Simulation summary

## Cd1 F6 Fr2 Ni1 (Fm-3m)
r²SCAN+U results
maximum local magnetic moment: 1.77 μB
saturation magnetic polarisation J_s: 0.00 T
energy of the lowest non-ferromagnetic order relative to the ferromagnetic state: -2 meV per magnetic atom

## Al1 Ge2 Sc3 Ti2 (Cmcm)
DFT-PBE results
volume: 19 Å3/atom

## Ni3 Sc2 Si3 Ti1 (Amm2)
DFT-PBE results
volume: 14 Å3/atom

## Ba1 Hg1 O2 (P-31m)
HSEsol results
calculated band gap E_g: 3.3 eV

## C1 Ta1 W1 (P3m1)
DFT-r2SCAN results
magnetic moment per atom: 0.0 μB per atom

## Y2Se3 (P-3m1)
r²SCAN+rVV10 results
formation enthalpy: -2.1 eV per atom

## Tl2ThF6 (P-62m)
DFT-r2SCAN results
ρ: 7.98 g/cm³
E_hull (compound itself excluded from the hull): 0 meV atom⁻¹
energy of cohesion: 5.06 eV per atom

## Fe6 Mn2 O11 (P1)
r²SCAN+rVV10 results
noncollinear (NCL) energy gain ΔE vs. the lowest collinear (CL) state: 0.0 meV per magnetic atom
stabilisation energy of non-collinear magnetic order at fixed crystal structure: 0.0 meV per magnetic atom
energy lowering from the most stable planar or collinear to a non-coplanar spin structure: 0.0 meV per magnetic atom
stabilization energy of the most stable spin configuration found, collinear or not, relative to the trial's own configuration: 0.0 meV per magnetic atom
net moment per magnetic atom from an unconstrained noncollinear calculation: 0.00 μB
μ₀M (noncollinearity allowed): 0.00 T

## O6 Tc1 Tl2 U1 (Fm-3m)
DFT-r2SCAN results
energy of the lowest non-ferromagnetic order relative to the ferromagnetic state: -52 meV per magnetic atom

## Ce1 Mn4 Sc1 (I-4m2)
DFT-r2SCAN results
magnetic moment per atom: 0.1 μB per atom

## B1 S1 Ti2 (R-3m)
DFT-r2SCAN results
compression modulus: 155 GPa

## Bi1 Li1 O2 (P1)
DFT-r2SCAN results
volume: 15 Å3/atom
measured: Bi1 Li1 O2 (Ibam): volume = 14.51 Å³/atom (diffraction)

## Mn1 N2 W1 (P6_3/mmc)
DFT-r2SCAN results
ρ: 10.98 g/cm³
energy of cohesion: 5.82 eV per atom

## Nb1 O4 Sc1 (Pnc2)
r²SCAN+U results
volume: 12 Å3/atom

## Cl2 O1 Ta1 (Pmmn)
DFT-HSE06 results
calculated band gap E_g: 1.8 eV

## Br2 H4 N1 (P4/nmm)
r²SCAN+rVV10 results
formation enthalpy: -0.5 eV per atom

## YInS2 (R-3m)
DFT-PBE results
formation enthalpy: -1.4 eV per atom

## Bi8 Cs1 Ni8 (P4/m)
r²SCAN+rVV10 results
volume: 24 Å3/atom

## MnFeSe2 (P42/nmc)
r²SCAN+rVV10 results
remark: the magnetic order is undecided
magnetic moment per atom: 0.0 μB per atom

## Cr1 O2 Sr1 (Amm2)
r²SCAN+U results
formation enthalpy: -2.5 eV per atom

## W3MoO8 (P3m1)
DFT-r2SCAN results
magnetic moment per atom: 0.2 μB per atom

## LuHCl2 (P63/mmc)
rev-vdW-DF2 results
formation enthalpy: -1.9 eV per atom

## F6 Ir1 V1 (R-3)
r²SCAN+U results
calculated band gap E_g: 1.4 eV

## Fe2 Ge2 La2 N1 (C2/m)
DFT-r2SCAN results
magnetic moment per atom: 0.0 μB per atom